First-principles data

| Crystal | Space group | Case | Method | Remark | Result | lab value |
|---|---|---|---|---|---|---|
| beta-trisilicon tetranitride | P63/m, #176 | started as P63 | PBE+D3(BJ) | - | total energy with respect to the P63/m structure 0.00 meV/atom | - |
| hexagonal boron nitride | - | +0.75% biaxial strain in the (0001) plane | rev-vdW-DF2 | - | out-of-plane strain normal to (0001) 0.127 % | - |
| ordered Al0.75In0.25N | Pm-3m, #221 | -2% uniaxial strain along [110] | DFT-LDA | doubtful | mh* (harmonic average over directions) 0.406 m₀ | - |
| W5N6 | P63/mcm, #193 | - | MACE-MPA-0 (machine-learned potential) | without LO-TO splitting | highest phonon wavenumber at q = 0 (without LO–TO splitting) 462 cm⁻¹ | - |
| RbNiMn3O8 | C2/m, #12 | - | r2SCAN meta-GGA | - | net magnetic moment μ 0.77 μB per atom | - |
| silicon(IV) oxide (SiO2) | P41212, #92 | at 4 GPa | HSE06 hybrid DFT | - | theoretical VBM–CBM gap 7.83 eV | SiO2 (phase not stated) at ambient pressure: band gap 8.8 eV |
| NaYF4 | R-3m | +1.5% uniaxial strain along [0001], other dimensions held | GW (G₀W₀@PBE) | - | theoretical direct gap Eg,dir 10.14 eV | - |
| MgSn2SSe2 | P-3m1 | - | DFT-LDA | - | formation enthalpy -0.71 eV per atom | - |
| W4S3Se4Te | Cm, #8 | +1.6% uniaxial strain along [010], other dimensions held | r²SCAN+rVV10 | - | theoretical VBM–CBM gap 0.82 eV | - |
| L10 iron palladium | P4/mmm, #123 | at 5 GPa | DFT (PBEsol) | without LO-TO splitting | highest phonon wavenumber at q = 0 (without LO–TO splitting) 264 cm⁻¹ | - |
| ordered Sn0.25Ge0.75S | Pm, #6 | - | DFT-LDA | - | mean atomic volume 20.3 A^3/atom | - |
| SrCaHf2O6 | I-42m, #121 | - | DFT (PBEsol) | - | mh* (harmonic average over directions) 0.934 m₀ | - |
| gamma′-Fe4N | Pm-3m | - | DFT (PBEsol) | - | ρ 7.537 g/cm3 | density 7212 kg/m³, or 7.212 g/cm³ (E2_1 cubic) |
| MoAg | Cmmm, #65 | - | DFT (PBE) | without LO-TO splitting | highest phonon wavenumber at q = 0 (without LO–TO splitting) 197 cm⁻¹ | - |
| In2GaAlN4 | I-4, #82 | -1.5% biaxial strain in the (001) plane | DFT (PBE) | - | theoretical VBM–CBM gap 1.09 eV | - |
| TiTaNb5N7 | Cm, #8 | - | DFT (PBE) | - | N(E) within ~0.4 eV of EF 0.424 states/eV per atom | - |
| Hf2WTiO8 | C2/m, #12 | - | DFT (PBEsol) | doubtful | N(E) within ~0.4 eV of EF 0.525 states/eV per atom | - |
| CsO3Cl | R3m | +1.5% biaxial strain in the (11-20) plane | DFT (PBE) | doubtful | cell parameter along the c axis 9.016 Å | unstrained CsO3Cl (R3m): a = 6.424, c = 8.254 Å (298 K, diffraction) |
| Ba2SrHf3O9 | P4/mmm, #123 | - | HSE06 hybrid DFT | - | theoretical VBM–CBM gap 5.17 eV | - |
| ordered Sn0.25Ge0.625Si0.125 | P3m1, #156 | -2.4% biaxial strain in the (0001) plane | SevenNet-l3i5 (machine-learned potential) | - | mean atomic volume 25.5 A^3/atom | - |
| CaSnF4 | P4/nmm | - | PET-MAD-S 1.6+D3(BJ) (machine-learned potential) | - | mean atomic volume 14.5 A^3/atom | - |
| Hf2NbVN4 | C2/m, #12 | - | DFT (PBEsol) | - | mean atomic volume 10.5 A^3/atom | - |
| In3P2As | Imm2, #44 | +3% uniaxial strain along [100] | DFT (PBE) | - | mean atomic volume 27.8 A^3/atom | - |
| CoBr2 | - | sheet | PW91 | - | net magnetic moment μ 0.98 μB per atom | - |
| Ti3Al | P63/mmc | -2.25% biaxial strain in the (0001) plane | MACE-MPA-0 (machine-learned potential) | without LO-TO splitting | highest phonon wavenumber at q = 0 (without LO–TO splitting) 284 cm⁻¹ | - |
| NiPtGeSi | Pm, #6 | - | DFT (PBE) | - | ρ 10.13 g/cm3; mean NN distance 2.380 Å; a-axis lattice constant 5.554 Å; b-axis length 3.512 Å; cell parameter along the c axis 5.957 Å; angle β between the conventional lattice vectors a and c 90.44 degrees | - |
| cristobalite-like boron orthophosphate | - | -2% biaxial strain in the (001) plane | DFT (PBE) | - | mean atomic volume 10.7 A^3/atom | unstrained BPO4 (I-4): volume 10.38 Å³/atom (diffraction) |
| ordered In0.75Al0.25N | R3m, #160 | - | SevenNet-0 (machine-learned potential) | - | mean atomic volume 14.7 A^3/atom | - |
| Li2CdSiTe4 | I-4, #82 | - | PBEsol+D3(BJ) | - | mean atomic volume 28.7 A^3/atom | - |
| In2GeSiO7 | Cm, #8 | - | mBJ | doubtful | mh* (harmonic average over directions) 2.721 m₀ | - |
| BaMnZn2 | P4/mmm, #123 | spins alternating (110) planes | DFT (PBE) | - | net magnetic moment μ 0.00 μB per atom | - |
| CaZn5O6 | P3m1 | - | MACE-MPA-0 (machine-learned potential) | - | formation enthalpy -1.75 eV per atom | - |